Within PBE0@PBE, PbFCl-type SrFBr is found to have a calculated minimum vertical band gap of 7.145 eV. The (010) surface of AlBN2 in Pmc21 (15.1 Å film) was studied in DFT-PBE, where its calculated minimum vertical band gap equals 2.198 eV. Within HSE06@PBE, monoclinic BiBr$_{3}$ (bismuth bromide) in C2/m is found to have a calculated minimum vertical band gap of 3.422 eV. Experiment gives InSb0.5As0.5 (alloy, zinc blende, F-43m) a band gap of 0.11 eV (film, 5 K, magneto-infrared transmission). the CuPt-ordered InSb$_{0.5}$As$_{0.5}$ (11$\bar{2}$0) surface (6.7 Å thin film) was studied in WC, where its calculated minimum vertical band gap equals 0.576 eV. monoclinic Hg$_{3}$O$_{2}$Cl$_{2}$ in P2$_{1}$/c was studied in HSE06@PBE, where its calculated minimum vertical band gap equals 1.260 eV. An atomically thin sheet of monoclinic ordered In$_{0.5}$Ga$_{0.5}$Se in Cm (layer count 3) was studied in GLLB-SC, where its calculated minimum vertical band gap equals 1.721 eV. the rhombohedral ordered Rb$_{0.5}$K$_{0.5}$Cl (11$\bar{2}$0) surface in R$\bar{3}$m (9.0 Å thin film) was studied in DFT-PBE, where its calculated minimum vertical band gap equals 4.132 eV. Within DFT (LDA), an atomically thin sheet of trigonal PtS$_{2}$ (platinum sulfide) in P$\bar{3}$m1 (layer count 2) is found to have a calculated minimum vertical band gap of 1.122 eV. When bulk PbBr2 (Pnma) is measured, the band gap is 4.1 eV (8 K, two-photon excitation spectroscopy). An atomically thin sheet of orthorhombic PbBr$_{2}$ (lead bromide) in Cmce (1-layer) was studied in HSE06@PBE, where its calculated minimum vertical band gap equals 4.026 eV. In the lab, CuInS2 (I-42d) shows a band gap of 1.55 eV (bulk). Within DFT-PBE, chalcopyrite CuInS$_{2}$ in I$\bar{4}$2d (remark: doubtful: the gap is so narrow that the bands may be crossed or inverted) is found to have a calculated minimum vertical band gap of 0.065 eV. An atomically thin sheet of monoclinic InGaSSe in Cm (layer count 2) was studied in PBE+D3(BJ), where its calculated minimum vertical band gap equals 1.389 eV. An atomically thin sheet of monoclinic ZrSnSSe$_{3}$ in Cm (1-layer) was studied in HSE06@PBE, where its calculated minimum vertical band gap equals 1.968 eV. Experimentally, bulk MgO (magnesia, Fm-3m) has a band gap of 7.8 eV. Within DFT-r2SCAN, the wurtzite MgO (11$\bar{2}$0) surface in P6$_{3}$mc (8.3 Å thin film) is found to have a calculated minimum vertical band gap of 3.713 eV. When bulk PbSe0.5Te0.5 (alloy, Fm-3m) is measured, the band gap is 0.3 eV (300 K, optical gap). Within DFT-HSE06, the rhombohedral ordered PbSe$_{0.5}$Te$_{0.5}$ (11$\bar{2}$0) surface in R$\bar{3}$m (4.4 Å thin film) is found to have a calculated minimum vertical band gap of 1.931 eV. Experimentally, bulk GaN (wurtzite, P63mc) has a band gap of 3.4 eV (at Γ). Within HSE06@PBE, the hexagonal GaN (10$\bar{1}$0) surface (13.8 Å thin film) is found to have a calculated minimum vertical band gap of 2.885 eV. In experiments on bulk Mg3P2 (Ia-3), the band gap is 1.6 eV (approximate value). Within HSEsol, a (11$\bar{2}$0)-oriented surface of trigonal Mg$_{3}$P$_{2}$ (magnesium phosphide) in P$\bar{3}$m1 (6.2 Å thin film) is found to have a calculated minimum vertical band gap of 1.290 eV. An atomically thin sheet of tetragonal LiSbO$_{2}$ in P4mm (layer count 3) was studied in PBE0@PBE, where its calculated minimum vertical band gap equals 3.527 eV. Measurements on bulk SnO (P4/nmm) find a smallest direct gap of 2.27 eV. An atomically thin sheet of orthorhombic SnO (tin oxide) in Pmn2$_{1}$ (layer count 2) was studied in HSE06@PBE, where its calculated minimum vertical band gap equals 3.062 eV. rhombohedral YAlO$_{3}$ (yttrium aluminum oxide) in R$\bar{3}$c was studied in SCAN, where its calculated minimum vertical band gap equals 5.697 eV. The (100) surface of Al3As2Sb in Imm2 (10.3 Å film) was studied in DFT-HSE06, where its calculated minimum vertical band gap equals 1.482 eV. Within HSE06@PBE, a (110) surface slab of BP (ca. 10 Å thick) is found to have a calculated minimum vertical band gap of 2.346 eV. Within DFT-PBEsol, the (010) surface of Zn3STe2 in Cm (18.9 Å film) is found to have a calculated minimum vertical band gap of 1.084 eV. Experiment gives bulk AlP (F-43m) a smallest direct gap of 3.62 eV. Within rSCAN, the wurtzite AlP (11$\bar{2}$0) surface (3.9 Å thin film) is found to have a calculated minimum vertical band gap of 2.739 eV. Experimentally, bulk MgTa2O6 (P42/mnm) has a band gap of 4.28 eV (absorption edge in optical transmission). Within DFT-PBE, the trirutile-type MgTa$_{2}$O$_{6}$ (001) surface (13.8 Å thin film) is found to have a calculated minimum vertical band gap of 2.721 eV.